DFT results

formula & symmetry & case & functional & remark & result & measured \\
\hline
CoFeO$_3$ & R3c & lattice parameters set to TiFeO$_3$ values & rVV10 & - & calculated E$_g$^dir 0.401 eV & - \\
MgZn$_2$O$_3$ & Cmc2$_1$ & - & HSE06 & - & calculated E$_g$^dir 3.430 eV & MgZn2O3 (alloy, P63mc): band gap = 3.99 eV (film, optical transmission) \\
Ca$_2$Ti$_2$SnSiO$_{10}$ & C2 & (010) biaxial strain, ε = +1.5% & DSH & - & calculated E$_g$^dir 5.859 eV & - \\
Cs3RbAu2P2 & Pm & - & revM11 & - & calculated E$_g$^dir 5.494 eV & - \\
La2ZnNiO6 & R-3 & - & GW (G0W0@HSE06) & - & calculated E$_g$^dir 3.268 eV & - \\
MgBeZnSe3 & P3m1 & - & r²SCANh & - & calculated E$_g$^dir 3.353 eV & - \\
ZnIn3SbTe4 & P1 & on the lattice of ZnIn3AsTe4 & HSEsol & - & calculated E$_g$^dir 1.447 eV & - \\
InAl4PAs4 & R3m & +1.5% uniaxial strain along [0001] & HSE06 & - & calculated E$_g$^dir 1.755 eV & - \\
Pb2Sn2HgS5 & Cm & +1.5% biaxial strain in the (010) plane, other dimensions held & WC & - & calculated E$_g$^dir 0.618 eV & - \\
La$_2$O$_2$BrI & P4mm & - & DD-r²SCANH & - & calculated E$_g$^dir 5.458 eV & - \\
Zn$_4$SSe$_3$ & P3m1 & - & r²SCAN+D3(BJ) & - & calculated E$_g$^dir 2.032 eV & - \\
WO$_3$ & P$\bar{4}$2$_1$m & - & HSE06 & doubtful: two programs disagree under PBEsol & calculated E$_g$^dir 2.596 eV & WO3 (P21/c): smallest direct gap = 3.5 eV (direct optical gap, photoelectrochemical) \\
chalcopyrite CuBS$_2$ & - & +2.25% biaxial strain parallel to (100), zero out-of-plane strain & HISS & - & calculated E$_g$^dir 3.394 eV & CuBS2 (I-42d): optical gap = 3.61 eV (at an unstated temperature, by diffuse reflectance, on a powder) \\
PbO$_2$ & I4/m & ε_[110] = -1.5%, uniaxial & DSH+SOC & - & calculated E$_g$^dir 2.452 eV & - \\
ScAl2N3 & P-6m2 & +0.75% uniaxial strain along [1-100] & HSE06 & - & calculated E$_g$^dir 3.706 eV; strain energy 0.221 meV/atom; axial stress under uniaxial loading (tensile positive) 1.311 GPa & - \\
wolframite-type GaTaO$_4$ & - & (001) biaxial strain, ε = -1.2% & GW (G0W0@HSE06) & - & calculated E$_g$^dir 5.985 eV & - \\